PET-OMat-S (machine-learned potential) run on Sn₂ScKO₆ in Pmm2, #25, +1.5% (010) biaxial strain finished: V/N = 14.3 Å³/atom
DFT (PBEsol) run on ordered Ge₀.₅Si₀.₅O₂ in P4̄2₁m, #113, +1.2% (100) biaxial strain finished: V/N = 8.8 Å³/atom
GFN1-xTB (tight binding) run on AlP in P6₃mc, #186, at 10 gigapascals finished: V/N = 19.3 Å³/atom
DFT-LDA run on I-AuBr in I41/amd, +2% biaxial strain in the (110) plane (remark: doubtful: it relaxed to a cell whose proportions differ from the given one's by over 8%) finished: V/N = 24.5 Å³/atom [experiment: unstrained AuBr (I41/amd): volume = 27.85 Å³/atom (diffraction)]
DFT (PBEsol) run on GaMg₂AgSe₄ in Pmn2₁, #31, +1.2% (010) biaxial strain finished: V/N = 25.6 Å³/atom
DFT (PBEsol) run on HfCo₂Si₂ in I4/mmm, #139, at 4 gigapascals finished: V/N = 12.7 Å³/atom
PBE+U run on VLa₄NaO₈ in Cmmm, #65 finished: V/N = 14.4 Å³/atom
DFT (PBE) run on TaVC₂ in R3̄m, #166, +1.5% [0001] uniaxial strain finished: V/N = 10.3 Å³/atom
SevenNet-0 (machine-learned potential) run on Pd₃Pt₂Ge₂Si₃ in P3m1, #156 (remark: doubtful: it relaxed to a cell whose proportions differ from the given one's by over 8%) finished: V/N = 17.0 Å³/atom
DFT (PBEsol) run on ordered Sn₀.₃₇₅Ge₀.₆₂₅ in Pm, #6, +0.5% (001) biaxial strain finished: V/N = 27.5 Å³/atom
PET-OMat-S (machine-learned potential) run on TiNb₃Ta₂C₆ in Pm, #6, -2.4% [010] uniaxial strain finished: V/N = 11.1 Å³/atom
r2SCAN meta-GGA run on Hf₃SiNb₂N₆ in P3̄m1, #164 finished: V/N = 10.8 Å³/atom
DFT (PBE) run on LaCsO₂ in P4mm, #99 (remark: doubtful: it relaxed to a cell whose proportions differ from the given one's by over 8%) finished: V/N = 25.2 Å³/atom
MACE-MPA-0+D3(BJ) (machine-learned potential) run on HfSrO₃ in Cmcm, #63 finished: V/N = 13.7 Å³/atom
PBE+U run on V₂TlLi₃O₆ in Pc, #7 finished: V/N = 12.8 Å³/atom
PET-OMat-S (machine-learned potential) run on NaCr₃N in P4̄m2, #115 (remark: doubtful) finished: V/N = 12.3 Å³/atom
DFT-LDA run on HfSiTe in P4/nmm, #129 finished: V/N = 20.3 Å³/atom [experiment: volume = 21.84 Å³/atom (diffraction)]
DFT (PBEsol) run on alpha-quartz SiO₂ finished: V/N = 12.8 Å³/atom [experiment: volume = 12.58 Å³/atom (298 K, diffraction)]
PET-OMAD-S (machine-learned potential) run on wurtzite ZnS in P63mc finished: V/N = 19.2 Å³/atom [experiment: volume = 19.81 Å³/atom (diffraction)]
DFT (PBEsol) run on AlYSc₂O₆ in P6̄m2, #187 finished: V/N = 12.1 Å³/atom
PET-OMat-S (machine-learned potential) run on Zr3Ta3In4 in Amm2 finished: V/N = 21.3 Å³/atom
DFT (PBEsol) run on HfZrSiO₆ in P2, #3, at 2 gigapascals finished: V/N = 20.3 Å³/atom
DFT (PBE) run on Al₂CuNi in P4/mmm, #123 finished: V/N = 12.7 Å³/atom
MACE-MPA-0 (machine-learned potential) run on Al₃In₂NP₄ in Cm, #8, -2% (010) biaxial strain finished: V/N = 19.6 Å³/atom